Calculated properties

| Crystal | Space group | System | Functional | Remark | Result | experiment |
|---|---|---|---|---|---|---|
| CrTiHfN3 | Imm2 | (010) surface, 8.6 Å film | GGA-PBEsol | - | near-Fermi-level density of states (DOS, window half-width ≈ 0.2 eV) 0.318 states/eV per atom; spin polarization near E_F -43.98 %; largest on-site spin moment 2.653 μB | - |
| Nb2W2S5Se3 | P3m1 | - | vdW-DF | doubtful | near-Fermi-level density of states (DOS, window half-width ≈ 0.4 eV) 0.371 states/eV per atom | - |
| (100) HfO₂ surface | P4₂/nmc | slab thickness = 5.3 Å | GGA-PBE | doubtful: it includes the strain energy of another functional's geometry | surface energy σ 1.73 J/m² | - |
| Cs3As2I9 | P-3m1 | - | GGA-PBEsol | doubtful | harmonic average of the effective mass of holes over crystal directions 0.712 mₑ | - |
| Y3Sc2InN6 | Pm | neutral Sc vacancy (site 1 of 2), 24-atom cell | GGA-PBEsol | doubtful: the moment doesn't fit the electron count, so bands are partly filled on this k-mesh | net spin magnetic moment per cell 1.931 μB; largest on-site spin moment 0.246 μB | - |
| (010) MoP₂ surface | Cmc2₁ | slab thickness = 11.2 Å | revPBE | - | vacuum work function 4.70 eV | - |
| Zn₅Se₃Te₂ | Imm2 | - | PET-MAD-S 1.6 (machine-learned potential) | - | mean atomic volume 24.9 A^3/atom | - |
| (010) Si₂GeN₄ surface | P2₁/m | slab thickness = 4.4 Å | GGA-PBEsol | - | valence band maximum below the vacuum level 5.76 eV | - |
| Sb₂Se₃ | Pnma | - | PBE0@PBE | doubtful: the k-points may have missed a band edge, or a crossing of bands | calculated VBM–CBM gap 1.88 eV | band gap 1.2 eV (orthorhombic, 0 K, approximate) |
| Al₃Ga | C2/m | substitutional boron on the gallium site, 1 out of 9 | GGA-PBE | - | ΔE_sub 1.85 eV | - |
| Si₂CGe | P6₃mc | neutral silicon-on-carbon antisite, 32-atom simulation cell, with respect to the elemental phases | GGA-PBEsol | - | formation energy E_f -0.26 eV | - |
| (112̄0) Al₃PAs₂ surface | P3m1 | slab thickness = 4.0 Å | GGA-PBE | - | valence band maximum below the vacuum level 5.76 eV | - |
| Ge₂SiP₃ | Cm | two-dimensional crystal, 1L | SevenNet-l3i5+D3(BJ) (machine-learned potential) | - | heat of formation 0.04 eV atom⁻¹ | - |
| CrNaSSe | R3m | neutral sulfur vacancy defect, 28-atom simulation cell, with respect to the elemental phases | SevenNet-0 (machine-learned potential) | - | formation energy E_f 2.30 eV | - |
| PbSn2SSe2 | P-3m1 | (10-10) surface, 14.5 Å film | GGA-PBE | - | conduction band minimum below the vacuum level 4.01 eV | - |
| (112̄0) MnTe surface | P6₃/mmc | slab thickness = 4.1 Å | GGA-PBEsol | not the ground state | vacuum work function 4.72 eV | MnTe (P63mc): work function 4.2 eV (film, UPS) |